Computed values

compound, space group, case, method, remark, result, measured
L12 NbRu3, Pm-3m, "(311) surface, 4.6 Å film", r2SCAN, -, surface energy 2.90 J/m2, -
La9In3N2, P-3m1, "carbon atom occupying a nitrogen lattice site (C_N), on 1 of 4 sublattice sites", LDA, doubtful: it includes the strain energy of another functional's geometry, substitution energy 3.23 eV, -
MgInBi, Pnma, "neutral In-on-Bi antisite, 24-atom cell", v2-sregTM, -, density of states within about 0.4 eV of the Fermi level 0.345 states/eV per atom, -
SnGe4Si, P1, "lead atom occupying a tin lattice site (Pb_Sn) (next to 2 Ge and 2 Si), on 1 of 4 sublattice sites", LDA, -, density of states within about 0.4 eV of the Fermi level 0.071 states/eV per atom, -
wurtzite InP, -, -, r2SCAN, -, lattice constant a 4.169 Å; lattice constant c 6.842 Å, "InP (P63mc): a = 4.142, c = 6.801 Å (nanostructure, X-ray diffraction)"
Ta3Mo(001) slab, P2_1/m, 11.0 Å slab, r2SCAN+SOC, doubtful: it includes the strain energy of another functional's geometry, surface energy 2.98 J/m2, -
SrSbO2Cl, Cmcm, "(100) surface, 8.5 Å film", r2SCAN, -, surface energy 0.86 J/m2, -
AlSCl, C2/m, "phosphorus atom occupying a sulfur lattice site (P_S), on 1 of 12 sublattice sites", r2SCAN+D3(BJ), -, net spin moment of the cell 1.002 μB; largest spin moment on one atom 0.348 μB, -